Simulation summary

At the PET-OMAD-S (machine-learned potential) level, cubic KTaO₃ (at 4 GPa) shows an arithmetic mean of the Voigt and Reuss shear moduli of 125.3 GPa, a Young's modulus (Voigt–Reuss–Hill average) of 313.6 GPa, a stiffness matrix element C11 of 467.1 GPa, a stiffness matrix element C12 of 81.46 GPa, a stiffness matrix element C44 of 93.29 GPa and a polycrystalline Poisson's ratio ν (Hill average) of 0.251. Experiment gives KTaO3 (Pm-3m) at ambient pressure a shear modulus of 124 GPa, a Young's modulus of 316 GPa and a Poisson's ratio of 0.27. Experiment gives KTaO3 (cubic perovskite, Pm-3m) at ambient pressure a C11 of 434.4 GPa (single crystal, Brillouin scattering) and a C44 of 99 GPa (single crystal, Brillouin scattering). Experiment gives KTaO3 (cubic, Pm-3m) at ambient pressure a C12 of 103 GPa (single crystal, 298 K).
According to PET-OMAD-S (machine-learned potential), Li₂AuSn (space group F4̄3m) (at 16 GPa) has an arithmetic mean of the Voigt and Reuss shear moduli of 31.68 GPa, a Young's modulus (Voigt–Reuss–Hill average) of 88.25 GPa, a stiffness matrix element C11 of 148.4 GPa, a stiffness matrix element C12 of 131.3 GPa, a stiffness matrix element C44 of 69.70 GPa and a polycrystalline Poisson's ratio ν (Hill average) of 0.393.
At the PBEsol level, GaSb (+2% biaxial strain in the (110) plane) shows an arithmetic mean of the Voigt and Reuss shear moduli of 30.28 GPa, a Young's modulus (Voigt–Reuss–Hill average) of 74.21 GPa, a strain energy E_s of 7.079 meV atom⁻¹, an average of the two in-plane principal stresses (tension taken as positive) of 2.083 GPa, a polycrystalline Poisson's ratio ν (Hill average) of 0.226 and a polycrystalline longitudinal sound velocity of 3.972 km/s. When unstrained GaSb (F-43m) is measured, the shear modulus is 34 GPa (polycrystal, 298 K) and the longitudinal speed of sound is 4.3 km/s. When unstrained GaSb (sphalerite, F-43m) is measured, the Poisson's ratio is 0.3. When unstrained GaSb (zincblende, F-43m) is measured, the Young's modulus is 88 GPa (isotropic polycrystal average).
According to PBEsol, SrGaSnH (space group P3m1) (+3% uniaxial strain along [0001]) has an arithmetic mean of the Voigt and Reuss shear moduli of 31.31 GPa, a Young's modulus (Voigt–Reuss–Hill average) of 74.94 GPa, a stiffness matrix element C11 of 112.9 GPa, a stiffness matrix element C12 of 29.92 GPa and a stiffness matrix element C13 of 16.96 GPa.
According to PBEsol, Ti₂Sn (space group P6₃/mmc) has an arithmetic mean of the Voigt and Reuss shear moduli of 64.65 GPa, a Young's modulus (Voigt–Reuss–Hill average) of 165.5 GPa, a stiffness matrix element C11 of 225.3 GPa, a stiffness matrix element C12 of 111.2 GPa, a stiffness matrix element C13 of 46.73 GPa and a stiffness matrix element C33 of 268.6 GPa.
According to PBEsol, TiSiC₂ (space group P3m1) (+1% uniaxial strain along [1-100]) has an arithmetic mean of the Voigt and Reuss shear moduli of 77.30 GPa, a Young's modulus (Voigt–Reuss–Hill average) of 202.1 GPa, a strain energy E_s of 0.837 meV atom⁻¹, a longitudinal stress in uniaxial tension (+) or compression (−) of 2.379 GPa, a polycrystalline Poisson's ratio ν (Hill average) of 0.307 and a polycrystalline longitudinal sound velocity of 8.770 km/s.
According to PBEsol, antiperovskite Ca₃NSb (-0.8% uniaxial strain along [001]) has an arithmetic mean of the Voigt and Reuss shear moduli of 54.12 GPa, a Young's modulus (Voigt–Reuss–Hill average) of 126.6 GPa, a strain energy E_s of 0.581 meV atom⁻¹, a longitudinal stress in uniaxial tension (+) or compression (−) of -1.048 GPa and a polycrystalline Poisson's ratio ν (Hill average) of 0.170.
According to PET-OMAD-S (machine-learned potential), AlB2-type TiB₂ (space group P6/mmm) has an arithmetic mean of the Voigt and Reuss shear moduli of 248.4 GPa, a Young's modulus (Voigt–Reuss–Hill average) of 555.1 GPa, a stiffness matrix element C11 of 635.3 GPa, a stiffness matrix element C12 of 61.73 GPa, a stiffness matrix element C13 of 90.30 GPa and a stiffness matrix element C33 of 443.8 GPa. As measured, it has a shear modulus of 259 GPa (polycrystal, dynamic resonance), a Young's modulus of 550 GPa (ceramic, sintered), a C11 of 690 GPa (single crystal), a C12 of 49 GPa (by resonant ultrasound spectroscopy, on a single crystal), a C13 of 101 GPa (hexagonal) and a C33 of 439.3 GPa (single crystal).
According to PET-OMAD-S (machine-learned potential), ZrVC₂ (space group P4/mmm) has an arithmetic mean of the Voigt and Reuss shear moduli of 158.5 GPa, a Young's modulus (Voigt–Reuss–Hill average) of 393.3 GPa, a stiffness matrix element C11 of 463.8 GPa, a stiffness matrix element C12 of 184.9 GPa, a stiffness matrix element C13 of 104.9 GPa and a stiffness matrix element C33 of 556.2 GPa.
At the PBEsol level, CuAu-ordered Ga₀.₅Al₀.₅As (-3.6% uniaxial strain along [001]) shows an arithmetic mean of the Voigt and Reuss shear moduli of 40.90 GPa, a Young's modulus (Voigt–Reuss–Hill average) of 103.7 GPa, a stiffness matrix element C11 of 134.4 GPa, a stiffness matrix element C12 of 32.63 GPa and a stiffness matrix element C13 of 58.32 GPa.
At the PBEsol level, Ba₃PbF₈ (space group Pm3̄m) shows an arithmetic mean of the Voigt and Reuss shear moduli of 25.15 GPa, a Young's modulus (Voigt–Reuss–Hill average) of 66.93 GPa, a highest Γ-point phonon frequency of the simulation cell of 322.4 cm^-1, a ΔH_mix relative to PbF₂ (Fm3̄m) and BaF₂ (Fm3̄m) of 4.045 meV atom⁻¹, a polycrystalline Poisson's ratio ν (Hill average) of 0.331 and a polycrystalline longitudinal sound velocity of 4.168 km/s.
At the PBEsol level, ordered In₀.₅Ga₀.₅N (space group R3̄m) (+1% uniaxial strain along [0001]) shows an arithmetic mean of the Voigt and Reuss shear moduli of 93.14 GPa, a Young's modulus (Voigt–Reuss–Hill average) of 241.2 GPa, a stiffness matrix element C11 of 332.6 GPa, a stiffness matrix element C12 of 165.2 GPa and a stiffness matrix element C13 of 88.63 GPa.